crystal & symmetry & method & result & expt. \\
\hline
Ca4LaO10B3 & Cm & DFT-PBE & a-axis length 8.206 angstrom; length of lattice vector b 16.208 angstrom; c-axis lattice parameter 3.655 angstrom; unit cell parameter beta 101.43 deg & a = 8.168, b = 16.081, c = 3.63 Å (X-ray diffraction, on the paper's own axes) \\
Ga3CuK2Se6 & C2/c & r2SCAN+D4 & a-axis length 11.000 angstrom; length of lattice vector b 11.027 angstrom; c-axis lattice parameter 20.692 angstrom; unit cell parameter beta 97.70 deg & - \\
C11b MoSi2 & - & OFR2 & a-axis length 3.198 angstrom; c-axis lattice parameter 7.810 angstrom & a = 3.2, c = 7.88 Å (tetragonal) \\
marcasite-type FeSe2 & - & r2SCAN+rVV10 & a-axis length 4.765 angstrom; length of lattice vector b 5.739 angstrom; c-axis lattice parameter 3.569 angstrom & a = 4.783, b = 5.777, c = 3.579 Å (50 K, diffraction, on the paper's own axes) \\
AlB2-type CrB2 & P6/mmm & AM05 & a-axis length 2.982 angstrom; c-axis lattice parameter 2.860 angstrom & a = 2.969, c = 3.066 Å (θ, AlB2 type) \\
demicheleite-(I) (BiSI) & Pnma & HSEsol & a-axis length 8.499 angstrom; length of lattice vector b 4.124 angstrom; c-axis lattice parameter 10.382 angstrom & a = 8.516, b = 4.176, c = 10.264 Å (powder, 300 K, synchrotron XRD, on the paper's own axes) \\
YBCO-124 (Ba2YCu4O8) & - & HSE06+D3 & a-axis length 3.831 angstrom; length of lattice vector b 27.019 angstrom; c-axis lattice parameter 3.813 angstrom & a = 3.869 Å (powder XRD, on the paper's own axes) \\
Fe2P & P-62m & revPBE & a-axis length 5.835 angstrom; c-axis lattice parameter 3.444 angstrom & a = 5.865, c = 3.456 Å (Fe2P type) \\
HfGeO4 & I4_1/a & r2SCAN0 & a-axis length 4.829 angstrom; c-axis lattice parameter 10.451 angstrom & a = 4.862 Å (scheelite, X-ray diffraction) \\
rock-salt KCl & Fm-3m & AM05 & a-axis length 6.345 angstrom & a = 6.28 Å (298 K, x-ray diffraction) \\
CsCl-type InPd & - & r2SCAN+D4 & a-axis length 3.257 angstrom & a = 3.243 Å \\
TlPbI3 & Cmcm & DFT (LDA) & a-axis length 4.502 angstrom; length of lattice vector b 14.563 angstrom; c-axis lattice parameter 11.485 angstrom & a = 4.622, b = 14.871, c = 11.814 Å (295 K, powder X-ray diffraction, on the paper's own axes) \\